DFT results

r2SCAN+D3(BJ)-ATM+SOC predicts that Br incorporated on the Se sublattice (next to 3 Ta) in TaMoSe4 (space group P-6m2, no. 187) (1 in 16) has a density of states within about 0.4 eV of the Fermi level of 0.223 states/eV per atom. DFT (PBE) gives W2Ta (space group P-3m1, no. 164) a lattice constant a of 4.547 Å, a lattice constant c of 2.794 Å, a density of 18.21 g/cm³, a mean distance to the nearest neighbour of 2.779 Å and a shortest distance between two atoms of 2.772 Å. DFT (PBE) predicts that the cubic NiAs2(001) surface (8.7 Å film) has a work function of 4.81 eV. MACE-MPA-0+D3(BJ) (machine-learned potential) predicts that the (010) surface of MgZn2O3 (space group Imm2) (19.4 Å film) has a surface energy of 1.28 J/m². revPBE+D3(BJ) gives P incorporated on the O sublattice in hexagonal LiO (space group P63/mmc, no. 194) (1 in 16) a computed widest gap near the Fermi level of 0.533 eV and a computed gap between filled and empty levels of 0.000 eV. Experiment gives undoped LiO (P63/mmc) an optical gap of 3.0 eV (powder, 295 K, UV/Vis diffuse reflectance). WC gives the ZrTaMo(010) surface (space group Cmmm, no. 65) (20.8 Å film) a density of states within about 0.2 eV of the Fermi level of 1.266 states/eV per atom. HSE06@PBE predicts that the GeSi3O8(001) surface (space group Immm, no. 71) (9.1 Å film) has an electron affinity of 4.74 eV. DFT (PBE) predicts that the Cd3F2Br4(100) surface (space group I4/mmm, no. 139) (16.2 Å film) has a computed smallest direct gap of 1.779 eV. PET-OMat-S (machine-learned potential) predicts that CdNiS2 (space group P3m1, no. 156) has a formation energy of -0.32 eV per atom. DFT-LDA predicts that the scheelite-type PbWO4(001) surface (11.9 Å film) has an electron affinity of 4.53 eV. PBE+D3(BJ) predicts that In4Sb4SeSTe10 (space group P1, no. 1) has a volume of 30.1 Å³ per atom. r2SCAN meta-GGA predicts that a neutral P-on-Al antisite (site 2 of 2) in GaAl4P5 (space group Imm2, no. 44) (30-atom cell, from the pure elements) has a formation energy of 3.50 eV. DFT (PBEsol) predicts that Hf3Zr4ON6 (space group P-1) (close pair) has a density of states within about 0.4 eV of the Fermi level of 0.327 states/eV per atom. vdW-DF2 predicts that Br incorporated on the Se sublattice (next to 3 Cr) in CrPtSe4 (space group P-3m1, no. 164) (1 in 16) has a density of states within about 0.4 eV of the Fermi level of 0.307 states/eV per atom, a spin polarisation near the Fermi level of 48.60 %, a net spin moment of the cell of 10.31 μB and a largest spin moment on one atom of 2.842 μB. PET-OMat-S (machine-learned potential) gives In substituting for Si (site 2 of 2) in SnGe2Si3N8 (space group C2) (1 in 6) a substitution energy of 4.22 eV. DFT (PBE) predicts that Hf3As2 (space group C2/m, no. 12) (remark: doubtful: it includes the strain energy of another functional's geometry) has a formation energy of -0.82 eV per atom.